crystal & symmetry & case & functional & remark & result & observed \\
\hline
ZnSnP$_{2}$ & P-4m2, tetragonal & - & HSE06 & - & calculated least direct gap 1.35 eV & ZnSnP2 (I-42d): band gap = 1.68 eV \\
CsTi$_{3}$O$_{3}$ & C2/m, monoclinic & - & r2SCAN & - & magnetic moment 0.0 μB per atom & - \\
In$_{2}$VO$_{5}$ & Pna2$_{1}$, orthorhombic & (110) surface & r²SCAN+U & - & adsorption energy of H2O on a metal or metalloid ion -1.24 eV; adsorption energy of NH3 on a metal or metalloid ion -1.15 eV; adsorption energy of H2O on a metal or metalloid ion less that of NH3 -0.09 eV & - \\
RhPt$_{3}$Si$_{2}$ & P-4m2, tetragonal & (101) surface & r2SCAN & - & surface energy 1.7 J/m² & - \\
LaYO2(O2) & P21/m & - & r²SCAN+rVV10 & - & calculated least direct gap 4.01 eV & - \\
Ag2Ga3AlO6(OH)2 & Pm & Zn on Ga's site & the study of a defect (r²SCAN+rVV10, against HSE06's band edges) & - & defect's formation energy in mid-gap, under the growth that favours it 0.62 eV & - \\
Ni$_{5}$Fe$_{4}$S$_{4}$ & I4/m, tetragonal & - & r2SCAN & - & formation energy -0.3 eV per atom & - \\
forsterite (Mg$_{2}$SiO$_{4}$) & Pnma, orthorhombic & - & HSE06 & - & formation energy -2.9 eV per atom & formation enthalpy = -2174 kJ/mol, or -3.2189 eV/atom (298 K) \\
RbCuThSeS$_{2}$ & Cmcm, orthorhombic & (010) surface & r2SCAN & - & surface energy 0.3 J/m² & - \\
Ta$_{2}$NbS$_{6}$ & C2/m, monoclinic & - & rev-vdW-DF2 & - & density 6.04 g/cm³; energy above competing phases 21 meV/atom; states at Fermi level 0.40 per eV per atom & - \\
GaPaSe$_{4}$ & P4/nbm, tetragonal & - & r2SCAN & - & volume 27 Å³ per atom & - \\
MgZr$_{4}$N$_{5}$ & I4/m, tetragonal & - & r2SCAN & - & shear modulus 168 GPa; Young's modulus 410 GPa & - \\
GdHg$_{23}$Cd$_{8}$PS$_{31}$ & Cm, monoclinic & - & r²SCAN+rVV10 & the magnetic order is undecided & largest atomic moment 6.97 μB; magnetisation 0.05 T; lead of parallel spins over the best other order 0.0 meV per magnetic atom & - \\
LiCuZnSiS$_{4}$ & Pc, monoclinic & - & r2SCAN & - & density 3.27 g/cm³; energy above competing phases 8 meV/atom; cohesive energy 3.85 eV/atom & - \\
Ag$_{4}$CdAl$_{3}$ & P3m1, trigonal & - & RPA on RPBE's orbitals, for r²SCAN's lowest face & - & surface energy by the RPA 0.80 J/m² & - \\
HfInB & C2/m, monoclinic & - & r2SCAN & - & volume 16 Å³ per atom & - \\
ZrFeP & Pnma & - & r2SCAN & - & density 6.78 g/cm³; energy above competing phases 24 meV/atom; cohesive energy 5.59 eV/atom; states at Fermi level 0.41 per eV per atom & - \\
FeAsO$_{4}$ & P-1, triclinic & - & r²SCAN+U & - & shear modulus 29 GPa; Young's modulus 68 GPa & - \\
AsN & P6$_{3}$mc, hexagonal & - & HSE06 & - & calculated least direct gap 3.07 eV; calculated band gap with spin-orbit coupling 2.21 eV & - \\
trigonal Ga$_{6}$Ti$_{18}$KC$_{9}$O$_{6}$ & P$\bar{3}$1m, #162 & - & r2SCAN & - & density 4.72 g/cm³; energy above competing phases 51 meV/atom; cohesive energy 6.10 eV/atom; states at Fermi level 0.51 per eV per atom & - \\
ThZnAsN & Pmmn, orthorhombic & - & r2SCAN & - & magnetic moment 0.0 μB per atom & - \\
Ni$_{3}$Ga$_{2}$Al$_{2}$ & I4/mmm, tetragonal & (110) surface, nonmagnetic calculation & r2SCAN & - & work function 4.7 eV & - \\
LiTaO3 & Pnna & - & r2SCAN & - & magnetic moment 0.0 μB per atom & - \\
ScGa(BO$_{3}$)$_{2}$ & R-3, rhombohedral & - & r2SCAN & - & volume 9 Å³ per atom & - \\